r2SCAN+D4 run on orthorhombic rhodium germanide finished: cell parameter a = 5.649 Å, cell length b = 3.292 Å, c = 6.421 Å [experiment: a = 5.704, b = 3.215, c = 6.504 Å (orthorhombic MnP-type, Pnma setting, single crystal X-ray diffraction, on the paper's own axes)]
LDA run on willemite-type zinc germanate finished: cell parameter a = 14.081 Å, c = 9.394 Å [experiment: a = 14.27, c = 9.581 Å (diffraction)]
PBE+D3 run on rock salt ytterbium monoselenide finished: cell parameter a = 5.755 Å [experiment: a = 5.932 Å (NaCl type, 298 K)]
r2SCAN run on rock-salt TiC in Fm-3m finished: cell parameter a = 4.335 Å [experiment: a = 4.327 Å (NaCl type, 298 K)]
PBEsol run on Li2CdGeS4 in Pmn21 finished: cell parameter a = 7.710 Å, cell length b = 6.821 Å, c = 6.362 Å [experiment: a = 7.737, b = 6.85, c = 6.369 Å (single crystal, 295 K, single-crystal X-ray diffraction, on the paper's own axes)]
vdW-DF3-opt2 run on Ti2Ga in P63/mmc finished: cell parameter a = 4.498 Å, c = 5.404 Å [experiment: a = 4.51 Å (NiAs type)]
BLYP run on vacancy-ordered double perovskite cesium tellurium iodide finished: cell parameter a = 12.637 Å [experiment: a = 11.691 Å (single crystal, 293 K, single-crystal X-ray diffraction)]
rVV10 run on zircon-type neodymium vanadate finished: cell parameter a = 7.408 Å, c = 6.511 Å [experiment: a = 7.331, c = 6.436 Å (zircon, powder XRD Rietveld)]
r2SCAN run on defect chalcopyrite HgIn2Te4 in I-4 finished: cell parameter a = 6.353 Å, c = 12.573 Å [experiment: a = 6.186, c = 12.37 Å (defect chalcopyrite, 298 K, structure assignment marked uncertain)]
LDA run on Cs2HgSn3S8 in P212121 finished: cell parameter a = 7.524 Å, cell length b = 11.701 Å, c = 17.654 Å [experiment: a = 7.667, b = 12.341, c = 17.901 Å (293 K, diffraction, on the paper's own axes)]
HSE06 run on Ba2GdInSe5 in Cmc21 finished: cell parameter a = 4.296 Å, cell length b = 19.084 Å, c = 13.437 Å [experiment: a = 4.269, b = 18.79, c = 13.269 Å (153 K, diffraction, on the paper's own axes)]
optB86b-vdW run on γ-germanium nitride in Fd-3m finished: cell parameter a = 8.270 Å [experiment: a = 8.213 Å (γ, spinel)]
optB88-vdW run on LaPO4 in P21/c finished: cell parameter a = 6.535 Å, cell length b = 7.102 Å, c = 8.317 Å, beta = 126.58 degrees [experiment: a = 6.839, b = 7.075, c = 6.508 Å (monazite, P21/n setting, powder XRD, on the paper's own axes)]
OFR2 run on chalcopyrite ZnSiP2 in I-42d finished: cell parameter a = 5.357 Å, c = 10.446 Å [experiment: a = 5.4, c = 10.44 Å]
PBE+D3 run on Bi2I4O13 in P212121 finished: cell parameter a = 5.729 Å, cell length b = 12.396 Å, c = 16.985 Å [experiment: a = 5.683, b = 12.394, c = 16.849 Å (163 K, diffraction, on the paper's own axes)]
HSE06+D3 run on osmium sesquisilicide in Pbcn finished: cell parameter a = 10.994 Å, cell length b = 8.863 Å, c = 5.509 Å [experiment: a = 11.094, b = 8.927, c = 5.551 Å (diffraction, on the paper's own axes)]
vdW-DF2 run on Nd10OSe14 in I41/acd finished: cell parameter a = 16.182 Å, c = 21.465 Å [experiment: a = 15.598, c = 20.629 Å (293 K, diffraction)]
vdW-DF3-opt2 run on orthorhombic gadolinium orthoferrite finished: cell parameter a = 5.645 Å, cell length b = 7.616 Å, c = 5.307 Å [experiment: a = 5.608, b = 7.668, c = 5.349 Å (powder XRD, on the paper's own axes)]
r2SCAN+U run on orthorhombic perovskite terbium orthoferrite finished: cell parameter a = 5.609 Å, cell length b = 7.638 Å, c = 5.297 Å [experiment: a = 5.602, b = 7.635, c = 5.326 Å (diffraction, on the paper's own axes)]
HSE06 run on NaB15 in Imma finished: cell parameter a = 5.823 Å, cell length b = 10.241 Å [experiment: a = 5.847, b = 10.298, c = 8.415 Å (diffraction, on the paper's own axes)]
revPBE run on wurtzite silver iodide finished: cell parameter a = 4.769 Å, c = 7.802 Å [experiment: a = 4.58, c = 7.49 Å (hexagonal, X-ray diffraction)]
PBEsol run on IrGe in Pnma finished: cell parameter a = 5.556 Å, cell length b = 3.548 Å, c = 6.259 Å [experiment: a = 5.6, b = 3.494, c = 6.287 Å (295 K, powder X-ray diffraction, on the paper's own axes)]
vdW-DF2 run on Rb3Ta2AsS11 in Cc finished: cell parameter a = 15.091 Å, cell length b = 13.208 Å, c = 9.910 Å, beta = 99.58 degrees
r2SCAN run on Pd2HfIn in Fm-3m finished: cell parameter a = 6.549 Å [experiment: a = 6.53 Å (polycrystal, powder XRD)]
HSE06 run on L12 YPd3 in Pm-3m finished: cell parameter a = 4.100 Å [experiment: a = 4.068 Å (diffraction)]
optB88-vdW run on paraelectric SbSI in Pnma finished: cell parameter a = 8.654 Å, cell length b = 4.116 Å, c = 10.363 Å [experiment: a = 8.533, b = 4.104, c = 10.142 Å (powder, 300 K, synchrotron XRD, on the paper's own axes)]
HSEsol run on LiIO3 in P63 finished: cell parameter a = 5.401 Å, c = 5.044 Å [experiment: a = 5.481 Å]
revPBE run on molybdenum finished: cell parameter a = 3.171 Å [experiment: a = 3.15 Å]
r2SCAN0 run on HoPO4 in I41/amd finished: cell parameter a = 6.830 Å, c = 5.967 Å [experiment: a = 6.891, c = 6.031 Å (zircon)]
r2SCAN+rVV10 run on Sc5Pb3 in P63/mcm finished: cell parameter a = 8.480 Å, c = 6.155 Å [experiment: a = 8.467, c = 6.158 Å (diffraction)]
optB88-vdW run on PdTe2 in P-3m1 finished: cell parameter a = 4.099 Å, c = 5.237 Å [experiment: a = 4.04, c = 5.11 Å (hexagonal)]
r2SCAN run on LaTi2Al20 in Fd-3m finished: cell parameter a = 14.653 Å [experiment: a = 14.771 Å (298 K, diffraction)]